{"formula": "Mn₆CuAl", "sg": "P4/mmm", "xc": "PBEsol", "remark": "doubtful", "formation energy per atom [eV atom⁻¹]": 0.1}
{"formula": "ordered BiOCl₀.₇₅Br₀.₂₅", "sg": "Amm2", "xc": "SevenNet-0+D3(BJ) (machine-learned potential)", "formation energy per atom [eV atom⁻¹]": -1.4}
{"formula": "BaSrAsI", "sg": "R3m", "xc": "PBEsol", "formation energy per atom [eV atom⁻¹]": -1.5}
{"formula": "Sc₇V", "sg": "P6̄m2", "xc": "PBEsol", "formation energy per atom [eV atom⁻¹]": 0.1}
{"formula": "In₂GaP₂As", "sg": "Imm2", "xc": "PET-OMAD-S+D3(BJ) (machine-learned potential)", "formation energy per atom [eV atom⁻¹]": -0.2}
{"formula": "ordered Na₀.₇₅Li₀.₂₅S", "sg": "P3̄m1", "xc": "vdW-DF-cx", "remark": "doubtful: it includes the strain energy of another functional's geometry", "formation energy per atom [eV atom⁻¹]": -1.0}
{"formula": "Sc3B5As8", "sg": "Pm", "xc": "PBEsol", "formation energy per atom [eV atom⁻¹]": -0.2}
{"formula": "copper germanium selenide (Cu₂GeSe₃)", "sg": "Cc", "xc": "SevenNet-l3i5 (machine-learned potential)", "formation energy per atom [eV atom⁻¹]": -0.2, "measured": "formation enthalpy = -173.9 kJ/mol, or -0.3004 eV/atom (powder, 298 K, EMF with a solid Cu+ electrolyte)"}
{"formula": "ordered TiSi₀.₇₅Ge₀.₂₅", "sg": "P2/m", "xc": "PBEsol", "formation energy per atom [eV atom⁻¹]": -0.6}
{"formula": "ordered Ga₀.₅Al₀.₅P", "sg": "P4̄m2", "xc": "LDA", "formation energy per atom [eV atom⁻¹]": -0.5}
{"formula": "HfGeSi2O8", "sg": "P2", "xc": "SevenNet-l3i5 (machine-learned potential)", "formation energy per atom [eV atom⁻¹]": -2.4}
{"formula": "LaBiAl₂O₆", "sg": "P4₂/mcm", "xc": "MACE-MPA-0 (machine-learned potential)", "formation energy per atom [eV atom⁻¹]": -2.8}
{"formula": "InGaNSb", "sg": "P3m1", "xc": "PET-OMat-S (machine-learned potential)", "formation energy per atom [eV atom⁻¹]": 0.1}
{"formula": "Bi₂Fe₂Ga₂O₉", "sg": "Pbam", "xc": "PBE+U", "formation energy per atom [eV atom⁻¹]": -1.9}
{"formula": "Bi2OSeTe", "sg": "R3m", "xc": "PBE+D3(BJ)", "formation energy per atom [eV atom⁻¹]": -0.5}
{"formula": "Fe₂OSe", "sg": "R3̄m", "xc": "PBEsol", "remark": "not the ground state", "formation energy per atom [eV atom⁻¹]": -0.3}
{"formula": "W2S3Te", "sg": "Pmc21", "xc": "LDA", "remark": "doubtful: it includes the strain energy of another functional's geometry", "formation energy per atom [eV atom⁻¹]": -0.8}
{"formula": "TaZrCN", "sg": "R3m", "xc": "PBE", "remark": "doubtful: it includes the strain energy of another functional's geometry", "formation energy per atom [eV atom⁻¹]": -1.2}
{"formula": "Ag₂CdPb", "sg": "Fm3̄m", "xc": "PET-OMat-S (machine-learned potential)", "formation energy per atom [eV atom⁻¹]": 0.1}
{"formula": "HfSSe", "sg": "P3̄m1", "xc": "PBE+D3(BJ)", "formation energy per atom [eV atom⁻¹]": -1.5}
{"formula": "theta-Al2Cu", "sg": "I4/mcm", "xc": "PBE", "formation energy per atom [eV atom⁻¹]": -0.2, "measured": "formation enthalpy = -9.75 kcal/mol, or -0.141 eV/atom (298 K)"}
{"formula": "Ba₂SrHf₃O₉", "sg": "P3̄m1", "xc": "MACE-MPA-0 (machine-learned potential)", "formation energy per atom [eV atom⁻¹]": -3.5}
{"formula": "Ag₃Zn₃Sn₂", "sg": "Pmm2", "xc": "r2SCAN", "remark": "doubtful: it includes the strain energy of another functional's geometry", "formation energy per atom [eV atom⁻¹]": 0.1}
{"formula": "Sn₂GeC", "sg": "Pmm2", "xc": "LDA", "remark": "doubtful: it includes the strain energy of another functional's geometry", "formation energy per atom [eV atom⁻¹]": 0.6}